DFT results

CrVN2 (Pmm2, #25) / r²SCAN+rVV10 (remark: the magnetic order is undecided) / magnetic moment 0.00 μB per atom
monoclinic Eu2O3 / DFT-r2SCAN / magnetic moment 2.40 μB per atom
PtTcCl6 (C2/m, #12) / r²SCAN+rVV10 / largest atomic moment 1.95 μB / magnetisation 0.00 T / lead of parallel spins over the best other order -5.4 meV per magnetic atom
TiNbF8 (Cmmm, #65) / DFT-HSE06 / formation energy -3.32 eV per atom
Ba2FeAs2 (Ibam, #72) / r²SCAN+rVV10 (remark: the magnetic order is undecided) / magnetic moment 0.00 μB per atom
LiOs2P2 (I4/mmm, #139) / DFT-PBE / formation energy -0.41 eV per atom
BiTaO4 (I41/a) / DFT-HSE06 / theoretical least direct gap 4.81 eV / density 9.41 g/cm³ / energy above competing phases 79 meV/atom; vs experimental value: BiTaO4 (P-1): band gap = 2.77 eV (powder, UV-visible diffuse reflectance); BiTaO4 (phase not stated): density = 9.149 g/cm³ (from XRD lattice parameters)
Rb2Hg (Fm-3m, #225) / DFT-PBE / magnetic moment 0.00 μB per atom